First-principles data

According to PBEsol, cesium rubidium calcium arsenide (CsRbCa2As2) (P4mm, tetragonal) has a K0 of 22 GPa. At the PBEsol level, Fe2CoNiPd4P4 (I-42m, tetragonal) shows a K0 of 211 GPa. At the GLLB-SC level, Zn3S2Te (P3m1, trigonal) ((0001)-plane biaxial strain: -1.5%, cell clamped out of plane) shows a calculated band-gap energy of 0.85 eV. At the MS-B86bl level, Hf3BC3 (P4/mmm, tetragonal) shows a density of states N(E) averaged over approximately EF ± 0.2 eV of 0.170 states/eV per atom. According to PBEsol, cesium lithium aluminum chloride (Cs2LiAlCl6) (Fm-3m, cubic) (remark: doubtful) has a direction-averaged hole mass mh (harmonic mean) of 1.367 m_e. According to RS-DDH, calcium lanthanum niobium oxide (Ca2LaNbO6) (R3, rhombohedral) has a calculated smallest direct gap of 6.108 eV. At the v2-sregTM level, intermetallic Mg5CdZn4Sn2 (I4/mmm, tetragonal) shows a density of states N(E) averaged over approximately EF ± 0.4 eV of 0.344 states/eV per atom. In experiments on unstrained HfO2 (P21/c), the volume is 11.53 Å³/atom (diffraction). According to PET-MAD-S 1.6 (machine-learned potential), HfO2 (Pca21) (-2% uniaxial strain along [010]) has a volume per atom of 11.0 Å^3/atom. According to r2SCAN, InGaBAs3 (Cm, monoclinic) has a ρ of 5.536 g/cc, an average nearest-neighbor distance of 2.249 Å, a cell length a of 12.93 Å, a b-axis length of 3.849 Å, a c-axis lattice parameter of 5.621 Å and a conventional unit cell angle β of 115.7 degrees. Experimentally, ZnSiO3 (phase not stated) has a formation enthalpy of -1260 kJ/mol (298 K). At the MACE-MPA-0 (machine-learned potential) level, zinc metasilicate (Ibam, orthorhombic) shows a ΔHf of -2.40 eV atom⁻¹. At the r2SCAN level, GaAlAsSb (P3m1, trigonal) (at p = 8 GPa) shows a volume strain εV of -9.599 %. According to PBEsol, intermetallic RuIr3 (Pmmm, orthorhombic) has a λep of 0.441 and a 300 K electron mean free path of 7.697 nm. According to MACE-MPA-0 (machine-learned potential), TaNi4Cu (F-43m) (remark: without LO-TO splitting) has a top zone-centre optical mode of 391 cm^-1. According to PBEsol, WNi2 (P6/mmm) has an elastic Debye temperature θD of 412.9 K. According to r2SCAN, MgCdSi2P4 (I-4, tetragonal) ((001)-plane biaxial strain: +2.4%, cell clamped out of plane) (remark: without LO-TO splitting) has a top zone-centre optical mode of 452 cm^-1. According to rVV10, MgTe (R-3m) (-2% uniaxial strain along [11-20]) has an E_strain of 1.461 meV/atom and a uniaxial stress σ (positive in tension) of -0.707 GPa. According to rev-vdW-DF2, LaCd3Al2 (P6/mmm) has a single-crystal elastic constant C33 of 105.9 GPa, a single-crystal elastic constant C44 of 25.30 GPa, a νH of 0.308, a polycrystalline P-wave velocity of 3.819 km s⁻¹, a vt (polycrystal) of 2.011 km s⁻¹ and an elastic Debye temperature θD of 234.7 K. According to PET-OMat-S (machine-learned potential), PtS (P42/mmc) (-2.4% biaxial strain in the (110) plane) (remark: without LO-TO splitting) has a top zone-centre optical mode of 468 cm^-1. At the HSE06 level, intermetallic Sc3Zn2In (P4/mmm, tetragonal) shows a calculated band-gap energy of 0.00 eV. According to HSE06+D3, HfPtSSe3 (P3m1) (+3% biaxial strain in the (0001) plane) (remark: without LO-TO splitting) has a top zone-centre optical mode of 292 cm^-1. According to LDA, Pb5Se3Te2 (C2/m) (remark: doubtful: it includes the strain energy of another functional's geometry) has a ΔHf of -0.48 eV atom⁻¹. At the rVV10 level, Ir7In (Fm-3m) shows a volume per atom of 15.6 Å^3/atom. According to r2SCAN, indium aluminum antimonide (In3AlSb4) (P-43m, cubic) has a volume per atom of 33.6 Å^3/atom. According to r2SCANh, Sc4AlN5 (Immm) has a calculated band-gap energy of 1.22 eV.